Fe₂Pt₃ in R3̄m, ferromagnetic (112̄0) planes stacked antiferromagnetically by LDA (remark: doubtful) → average volume per atom 13.2 Å^3/atom
ZrTa₂N₃ in C2/m by PBE → average volume per atom 11.2 Å^3/atom
LiAsF₆ in R3̄, (0001) biaxial strain, ε = +1.6% by LDA (remark: doubtful: the pseudopotential, basis or grid may have caused an error) → average volume per atom 10.8 Å^3/atom
TiO₂-II by GFN1-xTB (tight binding) → average volume per atom 9.2 Å^3/atom; vs lab value: TiO2 (P42/mnm): volume = 10.41 Å³/atom (diffraction)
NiCuSn₂ in P6̄m2 by PBEsol → average volume per atom 17.5 Å^3/atom
TiPtS₂Se₂ in Pm by PBE+D3(BJ) → average volume per atom 19.4 Å^3/atom
LaCu₂ in P6/mmm by WC → average volume per atom 19.8 Å^3/atom; vs lab value: volume = 20.81 Å³/atom (diffraction)
InAlSb₂ in P3m1, (0001) biaxial strain, ε = +0.5% by RPBE → average volume per atom 34.7 Å^3/atom
Sn₅SiGe₆ in P3m1, (112̄0) biaxial strain, ε = +3% by PBEsol → average volume per atom 28.4 Å^3/atom
HfZr₂TiSi₄ in Pm by PBE → average volume per atom 16.9 Å^3/atom
Co3Ni2Si10 in C2/m, -2% uniaxial strain along [001] by PBEsol → average volume per atom 12.5 Å^3/atom
Ag5In3Sb4 in Pmm2, -1.6% biaxial strain in the (001) plane by PBEsol → average volume per atom 22.5 Å^3/atom
Mg₃SnO₄ in Cm by MACE-MPA-0 (machine-learned potential) → average volume per atom 13.9 Å^3/atom
Mn8TlO13 in R-3 by PBE+U → average volume per atom 11.7 Å^3/atom
zinc-blende SiC by LDA → average volume per atom 10.2 Å^3/atom; vs lab value: volume = 10.35 Å³/atom (diffraction)
SnGeBi₂Te₅ in P1, P1 ordering, 56% unlike pairs by PET-OMAD-S (machine-learned potential) → average volume per atom 32.3 Å^3/atom